Task: estimate the PET-MAD-S 1.6 (machine-learned potential) result for SnSi3 in P3m1.
Answer: E_form 0.15 eV atom⁻¹

Task: estimate the DFT-LDA result for Ba2ClF3 in Pn-3m.
Answer: E_form -3.57 eV atom⁻¹

Task: estimate the PBEsol+D3(BJ) result for LiF (+1% biaxial strain parallel to (111), zero out-of-plane strain).
Answer: conduction-band effective mass 0.87 m_0

Q: What does PET-OMat-S (machine-learned potential) give for ZrTaNb2N4 in P4mm, #99?
A: The K0 is 281 GPa.

Task: estimate the PBE+SOC result for Rb in Im-3m, #229.
Answer: electronic density of states near the Fermi level (within about 0.2 eV) 0.887 states/eV per atom and mean magnitude of the group velocity on the Fermi surface 7.336 10⁵ m/s

Measurements on unstrained KF (rock-salt, Fm-3m) find a band gap of 11.0 eV (approximate).
Q: What does GW (G₀W₀@LDA) give for rock-salt KF (biaxial ε∥ = +1%, (001) plane)?
A: The computed direct gap Eg,dir is 10.09 eV.

Task: estimate the WC result for NbRuRhCu in P4mm, #99.
Answer: electronic density of states near the Fermi level (within about 0.2 eV) 0.432 states/eV per atom and mean magnitude of the group velocity on the Fermi surface 4.034 10⁵ m/s

Task: estimate the PET-OMAD-S (machine-learned potential) result for Li4Zn3CdAs4 in P-43m.
Answer: K0 56 GPa

Experiment gives BN (phase not stated) a formation enthalpy of -252 kJ/mol (298 K).
Q: What does rVV10 give for BN in P-6m2, #187 (P-6m2 symmetry prior to optimization)?
A: The E_form is -1.35 eV atom⁻¹.

Task: estimate the DFT-LDA result for CaAl2Si2-type BaMg2As2 in P-3m1.
Answer: average volume per atom 25.8 Å³/atom

Q: What does r2SCAN meta-GGA give for bct Sn in I4/mmm, #139?
A: The electronic density of states near the Fermi level (within about 0.2 eV) is 0.519 states/eV per atom, the mean magnitude of the group velocity on the Fermi surface is 15.96 10⁵ m/s, the direction-averaged Drude plasma frequency is 11.54 eV, the intraband plasma energy for polarisation parallel to the basal plane is 11.84 eV, the Drude plasma energy ħω_p along the c axis is 10.91 eV and the direction-averaged ρλ is 6.097 10⁻¹⁶ Ω m².

Q: What does GGA-PBE give for NiAg3 in P-6m2, #187 (remark: doubtful)?
A: The maximum site-projected spin moment is 0.029 Bohr magnetons.

Task: estimate the MACE-MPA-0 (machine-learned potential) result for NiRuCu2 in I4/mmm.
Answer: E_form 0.26 eV atom⁻¹

Task: estimate the GGA-PBEsol result for Zr2HfC3 in P-3m1, #164 (keeping the Zr2TiC3 lattice).
Answer: phonon-limited basal-plane resistivity at room temperature 11.68 μΩ cm, phonon-limited electrical resistivity ρc at room temperature 11.04 μΩ cm, λ 0.151 and electronic mean free path ℓ at room temperature 29.45 nm

In experiments on unstrained AlAs (F-43m), the longitudinal speed of sound is 5.7 km/s (approximate, derived from GaAs/AlAs superlattice line frequencies with elastic model, along growth axis, Raman folded acoustic phonons). In experiments on unstrained AlAs (cubic, F-43m), the Debye temperature is 417 K (300 K).
Q: What does GGA-PBEsol give for AlAs (+1.5% [111] uniaxial strain)?
A: The longitudinal sound velocity vl (polycrystalline) is 5.776 km s⁻¹, the speed of sound (shear waves, polycrystal) is 3.283 km s⁻¹ and the elastic Debye temperature θD is 381.5 K.

Task: estimate the GGA-PBEsol result for ZnSiN2 in R-3m, #166 (biaxial ε∥ = +0.8%, (0001) plane).
Answer: second-order elastic constant C13 97.73 GPa, second-order elastic constant C33 484.0 GPa, second-order elastic constant C44 65.19 GPa, E_strained − E_unstrained 1.776 meV/atom, average in-plane stress (σxx + σyy)/2 (tensile > 0) 4.886 GPa and νH 0.282

Task: estimate the r2SCAN meta-GGA result for bcc Ta (+1% biaxial strain parallel to (001), zero out-of-plane strain).
Answer: product of resistivity and electron mean free path in the ab plane 4.470 10⁻¹⁶ Ω m², ρλ along the c-axis 4.333 10⁻¹⁶ Ω m², E_strained − E_unstrained 4.634 meV/atom and average in-plane stress (σxx + σyy)/2 (tensile > 0) 4.140 GPa

Task: estimate the GGA-PBE result for B2 TiRu (at 3 gigapascals).
Answer: electronic density of states near the Fermi level (within about 0.2 eV) 0.269 states/eV per atom and mean magnitude of the group velocity on the Fermi surface 6.434 10⁵ m/s

Q: What does GGA-PBEsol give for Cd2ZnS3 in I-4m2, #119?
A: The K0 is 67 GPa.

Task: estimate the GFN1-xTB (tight binding) result for graphite (C) in P63/mmc, #194 (biaxial ε∥ = +2.4%, (0001) plane).
Answer: E_strained − E_unstrained 43.02 meV/atom and average in-plane stress (σxx + σyy)/2 (tensile > 0) 31.77 GPa

Q: What does PBE0@PBE give for Rb2HgO2 in I4/mmm (on the lattice of Cs2HgO2)?
A: The computed VBM–CBM gap is 4.23 eV.

Q: What does GFN1-xTB (tight binding) give for GaAlAs2 in P-4m2, #115?
A: The average volume per atom is 22.8 Å³/atom.

Q: What does WC give for Rb2Te in Fm-3m (on the lattice of Rb2Se)?
A: The computed direct gap Eg,dir is 2.709 eV.

Task: estimate the r2SCAN meta-GGA result for VRuSi in F-43m.
Answer: electronic density of states near the Fermi level (within about 0.2 eV) 1.431 states/eV per atom, mean magnitude of the group velocity on the Fermi surface 2.394 10⁵ m/s, arithmetic mean of the Voigt and Reuss shear moduli 33.09 GPa, VRH-averaged elastic modulus E 94.00 GPa, second-order elastic constant C11 232.7 GPa and second-order elastic constant C12 178.8 GPa

Task: estimate the LAK result for CuAu-ordered GaAlN2.
Answer: conduction-band effective mass 0.27 m_0

In the lab, SrTe (Fm-3m) at ambient pressure shows a smallest direct gap of 3.6 eV (optical spectroscopy).
Task: estimate the HSE06 hybrid DFT result for rock-salt SrTe in Fm-3m (at 1 GPa).
Answer: computed direct gap Eg,dir 3.173 eV

Q: What does r2SCAN meta-GGA give for TiSiC2 in P3m1, #156?
A: The E_form is -0.26 eV atom⁻¹.

Q: What does PET-OMat-S (machine-learned potential) give for TaVC in P3m1, #156?
A: The arithmetic mean of the Voigt and Reuss shear moduli is 94.80 GPa, the VRH-averaged elastic modulus E is 248.8 GPa, the second-order elastic constant C11 is 402.4 GPa, the second-order elastic constant C12 is 122.9 GPa, the second-order elastic constant C13 is 134.9 GPa and the second-order elastic constant C33 is 397.5 GPa.

Task: estimate the PET-OMAD-S (machine-learned potential) result for MgSc3B8 in P6/mmm, #191.
Answer: K0 168 GPa

Q: What does GGA-PBEsol give for Al2NbRu3 in P4/mmm?
A: The ρ(300 K) is 9.9 μΩ cm.

Q: What does GGA-PBEsol give for L10 NbIr (remark: without LO-TO splitting)?
A: The highest optical phonon frequency at Γ is 209 cm-1.

Q: What does r2SCAN meta-GGA give for Pb2MgS3 in P-3m1, #164?
A: The computed direct gap Eg,dir is 1.139 eV.